GGA-PBEsol run on Sn2Si4C5Ge (space group Pmm2, No. 25), at p = 5 GPa finished: DOS near E_F (about ±0.4 eV) = 0.098 states/eV per atom
r²SCAN run on CuV2O6 (space group P-1, No. 2), uniaxial ε_[001] = +2%, ε_⊥ = 0 finished: maximum local spin moment = 0.667 Bohr magnetons, strain energy = 1.943 meV per atom, uniaxial tensile stress (negative in compression) = 2.507 GPa [expt.: unstrained CuV2O6 (triclinic, P-1): ordered moment 0.7 μB (for Cu, 0 K, powder neutron diffraction with NMR extrapolation)]
LDA+U run on InFeB2O6 (space group R-3, No. 148), two-up, one-down spin sequence finished: maximum local spin moment = 3.961 Bohr magnetons, energy referenced to the calculation started from parallel spins = -13.90 meV per Fe atom
PET-OMat-S (machine-learned potential) run on Li3CrH6 (space group C2/m, No. 12) finished: K_0 = 43 GPa
PBEsol+U+SOC run on LaPt (space group P63/mmc, No. 194) finished: DOS near E_F (about ±0.2 eV) = 0.525 states/eV per atom
GGA-PBEsol run on WIrNi4 (space group F-43m, No. 216) finished: atomic volume = 11.5 Å³ per atom
optB86b-vdW run on TiCr2S6 (space group C2/m, No. 12) finished: DOS near E_F (about ±0.2 eV) = 0.478 states/eV per atom, spin polarization around the Fermi energy = 66.96 %, maximum local spin moment = 2.349 Bohr magnetons
HSE run on Zr2IrRu3 (space group R-3m, No. 166), +0.75% (0001) biaxial strain finished: theoretical band gap E_g = 0.00 eV
rVV10 run on Ba2GeTe3 (space group P-3m1, No. 164), cell parameters taken from Ba2SnTe3 finished: theoretical lowest direct band-gap energy E_dir = 1.143 eV
GGA-PBEsol run on Nb10Pb7 (space group P-31m, No. 162) finished: DOS near E_F (about ±0.4 eV) = 0.655 states/eV per atom, arithmetic mean of the Voigt and Reuss shear moduli = 46.51 GPa, Young's modulus (Voigt–Reuss–Hill average) = 123.1 GPa, second-order elastic constant C11 = 192.1 GPa, second-order elastic constant C12 = 107.5 GPa, second-order elastic constant C13 = 85.36 GPa
PET-OMAD-S (machine-learned potential) run on Hf11Ru (space group Immm, No. 71) finished: atomic volume = 20.7 Å³ per atom
MACE-MPA-0 (machine-learned potential) run on MnFeNi4Ga2 (space group P4/mmm) finished: atomic volume = 12.1 Å³ per atom
r²SCAN run on Ta7Mo (space group C2/m, No. 12) finished: cell length a = 9.862 angstrom, length of lattice vector b = 4.641 angstrom, length of lattice vector c = 6.593 angstrom, density ρ = 15.92 g cm⁻³, ⟨d_NN⟩ = 2.790 angstrom, β (conventional cell) = 109.6 deg
rev-vdW-DF2 run on HfTiS3Se (space group Pm, No. 6), +1.5% (100) biaxial strain (remark: doubtful: the gap is so narrow that the bands may be crossed or inverted) finished: theoretical lowest direct band-gap energy E_dir = 0.283 eV
rMGGAC run on FeCo2InN (space group P4/mmm, No. 123) finished: DOS near E_F (about ±0.2 eV) = 0.592 states/eV per atom, spin polarization around the Fermi energy = -62.78 %, maximum local spin moment = 1.997 Bohr magnetons
optB88-vdW run on ScMn2P2 (space group I4/mmm, No. 139) (remark: doubtful: it includes the strain energy of another functional's geometry) finished: E_form = -0.88 eV/atom
PET-OMat-S (machine-learned potential) run on Zr2Nb2B3 (space group C2/m, No. 12) finished: arithmetic mean of the Voigt and Reuss shear moduli = 85.68 GPa, Young's modulus (Voigt–Reuss–Hill average) = 217.0 GPa, Voigt-Reuss-Hill Poisson ratio ν_VRH = 0.266, longitudinal wave velocity of the polycrystalline aggregate = 6.566 km s⁻¹, S-wave velocity of the polycrystalline material = 3.705 km s⁻¹, θ_D from elastic constants = 495.0 K
evGW0@r2SCAN run on C8H18N2O4 (space group C2/m, No. 12), at p = 1 GPa finished: theoretical lowest direct band-gap energy E_dir = 8.677 eV
BEEF-vdW run on FeNi4Zn3 (space group P4/mmm, No. 123), +2% biaxial strain parallel to (001), zero out-of-plane strain finished: DOS near E_F (about ±0.2 eV) = 0.591 states/eV per atom, spin polarization around the Fermi energy = -43.45 %, maximum local spin moment = 2.859 Bohr magnetons, strain energy = 7.831 meV per atom, average in-plane stress (tensile positive) = 5.251 GPa
MVS run on YWAs3 (space group P21/m, No. 11), -0.5% (001) biaxial strain finished: median photon energy hν for optical transitions = 1.452 eV
GGA-PBEsol run on Cd5Hg3S8 (space group P3m1, No. 156), +0.8% (11-20) biaxial strain finished: strain energy = 0.668 meV per atom, average in-plane stress (tensile positive) = 0.635 GPa
GGA-PBEsol run on CaPt2Au4 (space group I4/mmm, No. 139), +2.4% axial strain in the [110] direction finished: DOS near E_F (about ±0.2 eV) = 0.409 states/eV per atom, strain energy = 5.398 meV per atom, uniaxial tensile stress (negative in compression) = 3.815 GPa
SevenNet-0 (machine-learned potential) run on Pb3SnSeSTe2 (space group Pm, No. 6), Pm-ordered, unlike-pair fraction 20% finished: atomic volume = 31.4 Å³ per atom
r²SCAN run on In2Ga5N5Sb2 (space group R3m) finished: E_form = -0.15 eV/atom